Calculated properties

With PET-MAD-S 1.6+D3(BJ) (machine-learned potential), we obtain for RbLiCdTe2 (space group I-4m2) an E_form of -1.06 eV/atom.

Calculations on NbTa2B6 (space group P6/mmm, no. 191) with SevenNet-0 (machine-learned potential) yield a compression modulus of 299 GPa.

With MACE-MPA-0 (machine-learned potential), we obtain for CuInAl4O8 (space group F-43m) an E_form of -2.54 eV/atom.

Calculations on HfNb3Ti2N6 (space group P3m1) with HSE06 yield an electronic density of states near the Fermi level (within about 0.4 eV) of 0.254 states/eV per atom.

With WC, we obtain for barium hexafluoroplumbate(IV) (space group R-3m, no. 166) (remark: without LO-TO splitting) a top zone-centre optical mode of 501 cm^-1.

Calculations on SnB2TiO6 (space group R-3, no. 148) with PBEsol yield a minimum optical phonon frequency ω_min at the Γ point (imaginary modes negative) of -31.20 cm^-1, a one-third of the trace of the high-frequency dielectric tensor of 5.896, an orientationally averaged refractive index in the long-wavelength limit of 2.428 and a double refraction (ne − no) of -0.066.

With GAM, we obtain for WTa2 (space group P4/nmm, no. 129) an electronic density of states near the Fermi level (within about 0.2 eV) of 0.891 states/eV per atom.

Calculations on AlSiCN (space group P3m1, no. 156) ((11-20)-plane biaxial strain: +1.5%) with r²SCAN yield a theoretical VBM–CBM gap of 3.67 eV.

With SCAN, we obtain for tungsten monocarbide (space group Fm-3m, no. 225) a volume of 10.3 A^3/atom. As measured, WC (P-6m2) has a volume of 10.32 Å³/atom (diffraction).

With PBEsol, we obtain for Pd3NiCo2Fe6 (space group C2/m, no. 12) a compression modulus of 208 GPa.

Calculations on Sc3K3Se2STe3 (space group Cm, no. 8) ([100] axis strained uniaxially by +0.8%) with HSE06 yield a theoretical VBM–CBM gap of 1.66 eV.

Calculations on ZnHgBeSe3 (space group Imm2, no. 44) with r²SCAN yield a volume of 22.8 A^3/atom.